Computed values

PBE predicts that KTaO3 (Amm2) has a maximum phonon frequency at Γ (simulation cell) of 886.1 cm⁻¹.

PBE+D3(BJ) predicts that a neutral F-site vacancy (V_F) (site 4 of 4) in AlF3 (Cmcm, No. 63) (24 atoms/cell) has a total spin moment per cell of 1 Bohr magnetons and a largest on-site spin moment of 0.313 Bohr magnetons.

HSE06@PBE gives a (11-20)-oriented Al2InSb3 surface (P3m1, No. 156) (t_film = 8.9 Å) an ionization energy of 5.09 eV.

PBE gives a (100)-oriented ordered Sc0.6In0.4N surface (C2/m, No. 12) (t_film = 18.7 Å) a nearest-neighbor distance averaged over all atoms of 2.214 angstrom, a slab thickness between the outermost nuclei of 17.49 angstrom and a minimum nearest-neighbour distance of 2.007 angstrom.

PBE predicts that a substitutional Lu impurity at the Y site (Lu_Y) in YZn5 (P6/mmm, No. 191) (with 16.7% lutetium) has a lattice parameter a of 5.307 angstrom, a cell length c of 4.204 angstrom, a mean dopant–neighbour distance over the 18 closest atoms of 3.268 angstrom and a change in cell volume per atom of -0.401 %.

PBE gives a (110)-oriented bcc Mo surface (t_film = 8.9 Å) a specific surface energy of 2.86 J/m2. When Mo (Im-3m) is measured, the mean surface energy is 1.96 J/m² (solid-vapor, at the melting point).

PBEsol predicts that a (11-20)-oriented FeNiPt surface (P3m1, No. 156) (t_film = 4.0 Å) has a specific surface energy of 2.37 J/m2.

HSE06@PBE predicts that a (010)-oriented Al2BIn2P5 surface (Cm, No. 8) (t_film = 7.7 Å) has a conduction band minimum below the vacuum level of 3.90 eV.

rVV10 gives a substitutional As impurity at the S site (As_S) (next to 2 Si) in ordered Sn0.5Si0.5S2 (P-4m2, No. 115) (substituted fraction x = 1/16) (remark: doubtful) a ΔE_sub of 1.56 eV.

vdW-DF-cx gives ordered Ga0.5Sc0.5AlBN3 (Cm, No. 8) (remark: doubtful) a hole effective mass (harmonic mean over directions) of 1.422 mₑ.

HSEsol predicts that BeCd5S3Se3 (P3m1, No. 156) has a computed largest energy gap near the Fermi level of 1.448 eV and a computed energy separation between the highest filled and lowest empty states of 1.448 eV.

LDA gives a (100)-oriented HfO3Sr surface (Pnma, No. 62) (t_film = 5.8 Å) an ionization energy of 4.97 eV.

PBE predicts that a neutral C vacancy in TaC (F-43m) (32-atom cell, C-rich) has a defect formation enthalpy ΔH_f of 2.06 eV.

PBE predicts that a (110) slab of argutite (GeO2) (t_film = 9.5 Å) has a specific surface energy of 0.88 J/m2.

PET-OMAD-S (machine-learned potential) predicts that a neutral native Ge interstitial (Ge_i) in 6H-CGe (36-atom supercell, C-rich conditions) has a defect formation enthalpy ΔH_f of 7.18 eV.

r2SCAN predicts that the (010) surface of RbO (Immm) (11.9 Å film) has a specific surface energy of 0.30 J/m2.

LDA predicts that neutral interstitial Cu (Cu_i) in FeIP (Pmn2_1, No. 31) (24-atom cell, chemical potentials of the pure elements) (remark: doubtful: it includes the strain energy of another functional's geometry) has a defect formation enthalpy ΔH_f of 1.18 eV.

LDA predicts that a neutral H interstitial in L12 Ni3Fe (Pm-3m) (32-atom cell) (remark: doubtful) has a density of states N(E) averaged over approximately E_F ± 0.4 eV of 0.955 states/eV per atom.

PBE+D3(BJ) gives a (10-10)-oriented ClLi surface (P6_3mc, No. 186) (t_film = 3.4 Å) a conduction band minimum below the vacuum level of 1.75 eV.

revPBE gives GeIn4La3 (I4/mcm, No. 140) a computed bandgap energy of 0.00 eV.

optB88-vdW predicts that MnP-type PdSi (Pnma) has an average volume per atom of 15.4 Å³ per atom. Measurements on it find a volume of 14.65 Å³/atom (diffraction).

MEAM (force field) predicts that CuPd3 (I4/mmm, No. 139) has an average volume per atom of 13.8 Å³ per atom.

PBE gives ordered Sn0.5Si0.5O2 (F222, No. 22) an average volume per atom of 17.8 Å³ per atom.

MS2 predicts that HfTi2N3 (P-3m1) (remark: doubtful: it includes the strain energy of another functional's geometry) has a heat of formation of -1.78 eV per atom.